First-principles data

| crystal | symmetry | system | theory | remark | result | lab value |
|---|---|---|---|---|---|---|
| Br5 Cs4 Tl1 | I4 | (001) biaxial strain, ε = +1% | r2SCAN | - | energy relative to the unstrained cell 0.915 meV/atom; mean in-plane stress, positive in tension 0.307 GPa | - |
| Al4 As1 P2 Sb1 | R3m | ε_biax = +3% in the (0001) plane, all other strains zero | GFN1-xTB (tight binding) | - | energy relative to the unstrained cell 18.81 meV/atom; mean in-plane stress, positive in tension 4.190 GPa | - |
| Ag1 Mg2 Sc1 | F4̄3m | - | MACE-MPA-0 (machine-learned potential) | - | energy of formation -0.15 eV/atom | - |
| BaLiBSe3 | C2/m | at 6 GPa | r2SCAN | without LO-TO splitting | top optical phonon 762 cm-1 | - |
| Au1 Mg6 Zn1 | I4/mmm | - | PBEsol | - | density of states within about 0.2 eV of the Fermi level 0.369 states/eV per atom; shear modulus (Hill average) 16.09 GPa; Young's modulus (Hill average) 43.38 GPa; elastic constant C11 85.96 GPa; elastic constant C12 15.30 GPa; elastic constant C13 45.68 GPa | - |
| rock-salt ZrC | Fm3̄m | - | LDA | - | volume 12.4 Å³/atom | volume 12.98 Å³/atom (298 K, diffraction) |
| Ca1 N2 Si1 | I4̄2d | - | LDA | - | calculated smallest direct gap 4.154 eV | Ca1 N2 Si1 (orthorhombic, Pbca): optical gap 4.16 eV (powder, diffuse reflection spectrum) |
| Se1 Zn1 | P3m1 | (0001) biaxial strain, ε = +3% | MS2 | - | calculated band gap 1.42 eV | unstrained Se1 Zn1 (zincblende, F-43m): band gap 2.7 eV (298 K) |
| Cs2 F6 Pb1 | P3̄m1 | - | HSE06+BSE | - | binding energy of the lowest direct exciton 2.946 eV; energy of the lowest bright exciton 3.562 eV; refractive index at 589 nm with excitons 1.627 | - |
| In4 N4 S1 Zn1 | R3m | (0001) biaxial strain, ε = +1% | PBEsol | - | energy relative to the unstrained cell 2.442 meV/atom; mean in-plane stress, positive in tension 2.395 GPa | - |
| Hf2Ru | P4/mmm | on the lattice of Ta2Ru | GAM | without LO-TO splitting | top optical phonon 243 cm-1 | - |
| Cd3 Hg2 Te5 | I4̄m2 | - | LDA+SOC | doubtful: it includes the strain energy of another functional's geometry | energy of formation -0.25 eV/atom | - |
| TaNbGe3As | Cm | - | r2SCAN | - | mean distance from the Ge site to its first shell of neighbours 2.805 Å | - |
| cubic CaSiO₃ perovskite | - | - | LDA | - | volume 8.9 Å³/atom | CaSiO3 (P-1): volume 13.23 Å³/atom (diffraction) |
| Ge1 O4 V1 | I4̄ | [001] axis strained uniaxially by -1% | PBEsol+SOC | - | net moment 0.17 μB/atom | - |
| Ge1 Hf2 Si1 Y2 | P4mm | - | LDA | - | calculated band gap 0.00 eV | - |